Computed values

Within DFT (r2SCAN), barium silver gold fluoride (BaAgAuF6) (#5) (sheared by +4.5% between the [001] and [010] axes) (remark: without LO-TO splitting) is found to have a highest-frequency Γ mode without LO–TO splitting of 600 cm^-1. strontium magnesium gold silicide (SrMgAuSi2) (#22) was studied in hybrid DFT (HSE06), where its calculated band-gap energy equals 0.00 eV. ramsdellite TiO2 (Pnma) (at 20 GPa) was studied in PET-OMAD-S (machine-learned potential), where its mean atomic volume equals 8.6 Å^3/atom. As measured, TiO2 (Pnma) at ambient pressure has a volume of 11.43 Å³/atom (diffraction). intermetallic NiAg2 (#139) was studied in DFT-PBEsol, where its C44 equals 73.75 GPa, its Hill-averaged Poisson ratio equals 0.360, its longitudinal wave speed cL in a polycrystal equals 4.422 km s⁻¹, its transverse acoustic velocity vT in polycrystalline form equals 2.070 km s⁻¹ and its θD from the mean sound velocity equals 284.6 K. Within r2SCAN+SOC, Cu2Ge4Sb5As (Cm) is found to have a N(E) within ~0.4 eV of EF of 0.140 states/eV per atom. Hf2BSe MAX phase (in the Hf2CSe lattice) was studied in hybrid DFT (HSE06), where its calculated band-gap energy equals 0.00 eV. Within hybrid DFT (HSE06), cubic TiS2 (#227) is found to have a calculated band-gap energy of 0.24 eV. As measured, TiS2 (P-3m1) has a band gap of 0.3 eV (give or take 0.1, an indirect gap, at an unstated temperature, by angle-resolved photoemission, on a nearly stoichiometric sample). magnesium zinc oxide (Mg6ZnO7) (#139) was studied in DFT-PBEsol, where its conduction-band effective mass equals 0.40 m₀. Within DFT (r2SCAN), F2 O6 Sc1 Se2 Y1 (#6) is found to have a lowest zone-centre optic mode frequency (negative when imaginary) of 54.72 cm^-1, a mean electronic dielectric constant ε∞ of 3.046 and a long-wavelength index of refraction (isotropic average) of 1.745. Within TASK, strontium indium oxide (Sr3In4O9) (#146) is found to have a calculated lowest direct bandgap of 3.434 eV. Within hybrid DFT (HSE06), Mg3 Se1 Te3 Zn1 (#6) is found to have a calculated lowest direct bandgap of 2.359 eV and a hole effective mass mh* harmonically averaged over directions of 0.388 m₀. ordered Mo0.25W0.75Se3 (#148) was studied in hybrid DFT (HSE06), where its mean atomic volume equals 21.7 Å^3/atom. Within MS-PBEl, strontium lanthanum silver germanide (SrLaAg2Ge2) (#164) is found to have a formation energy per atom of -0.59 eV/atom. Within MS2, Br2 F4 Rb2 Se1 (#139) (remark: doubtful) is found to have a conduction-band effective mass of 0.62 m₀. Within AM05, Ag2 In1 Se6 Sr2 Y1 (#8) (remark: doubtful: it includes the strain energy of another functional's geometry) is found to have a formation energy per atom of -1.26 eV/atom. Within PBEsol+SOC, intermetallic TaRh (#123) is found to have a N(E) within ~0.2 eV of EF of 0.745 states/eV per atom and an average vF of 6.169 10⁵ m/s. Within HISS, intermetallic Fe3In (#221) (remark: doubtful: the run may have ended in a false, metastable or unconverged electronic or spin state) is found to have a C11 of 29.78 GPa, a C12 of 69.89 GPa and a C44 of -134.8 GPa. Within DFT (r2SCAN), Ge5 S1 Se3 Te1 (#160) (P = 1.5 GPa) (remark: without LO-TO splitting) is found to have a highest-frequency Γ mode without LO–TO splitting of 253 cm^-1. intermetallic CaAg2Au3 (#160) was studied in PET-OMAD-S (machine-learned potential), where its VRH shear modulus G equals 35.34 GPa, its Young's modulus E in the Hill approximation equals 95.15 GPa, its highest phonon frequency at q = 0 for the cell used in the calculation equals 235.3 cm^-1, its energy of mixing ΔE_mix (reference states: CaAu5 and CaAg5, both in space group F-43m) equals -51.88 meV/atom, its Hill-averaged Poisson ratio equals 0.346 and its longitudinal wave speed cL in a polycrystal equals 3.510 km s⁻¹. Hf2GeN (P63/mmc) was studied in DFT-PBEsol, where its N(E) within ~0.2 eV of EF equals 0.344 states/eV per atom. Within DFT (r2SCAN), CoPt2Sn (P4/mmm) (on the lattice of RhPt2Sn) is found to have a magnetic moment per atom of 0.49 μB per atom. intermetallic CaIrSn (#129) (P = 1.5 GPa) was studied in DFT (r2SCAN), where its a-axis length equals 4.400 Å, its unit-cell parameter c equals 7.025 Å, its density ρ equals 8.571 g cm⁻³, its average nearest-neighbour interatomic distance equals 2.813 Å, its shortest Sn–neighbor distance in the first coordination shell equals 2.678 Å and its longest Sn bond length in the first coordination shell equals 2.678 Å. Within HSEsol+SOC, intermetallic LuRu (#221) is found to have a mean atomic volume of 17.8 Å^3/atom. In experiments on it, the volume is 18.45 Å³/atom (diffraction). SrCaO2 (R-3m) was studied in PET-OMat-S+D3(BJ) (machine-learned potential), where its lowest zone-centre optic mode frequency (negative when imaginary) equals 138.7 cm^-1, its isotropic average of the lattice thermal conductivity tensor at 300 K equals 8.865 W/(m·K), its κL (⊥ c, 300 K) equals 8.969 W/(m·K), its lattice contribution to the c-axis thermal conductivity at 300 K equals 8.656 W/(m·K) and its direction-averaged lattice contribution to the thermal conductivity at 300 K with every element isotopically pure equals 8.926 W/(m·K). Within PET-MAD-S 1.6 (machine-learned potential), TiZn (P4/nmm) (on the lattice of TiAg) is found to have a lowest zone-centre optic mode frequency (negative when imaginary) of 99.25 cm^-1. Ga2 Po1 Se4 (#87) was studied in DFT (LDA), where its θD from the mean sound velocity equals 209.4 K. Within DFT-PBEsol, intermetallic V2Ir3 (#139) is found to have a lowest zone-centre optic mode frequency (negative when imaginary) of 71.57 cm^-1. Within PET-MAD-S 1.6 (machine-learned potential), ordered TaW0.5Mo1.5 (#38) is found to have a lowest zone-centre optic mode frequency (negative when imaginary) of 101.9 cm^-1. Within DFT-PBEsol, intermetallic Zr3Au (#123) is found to have a mean atomic volume of 20.8 Å^3/atom. When Zr3Au (Pm-3n) is measured, the volume is 20.64 Å³/atom (diffraction). In4AlAs5 (Imm2) was studied in r2SCAN+SOC, where its hole effective mass mh* harmonically averaged over directions equals 0.075 m₀. Within DFT (r2SCAN), Ba2Zn3CdO6 (C2) is found to have a calculated band-gap energy of 1.70 eV. Within DFT (r2SCAN), ordered PbGe0.6Si0.4 (#160) is found to have a mean atomic volume of 28.6 Å^3/atom.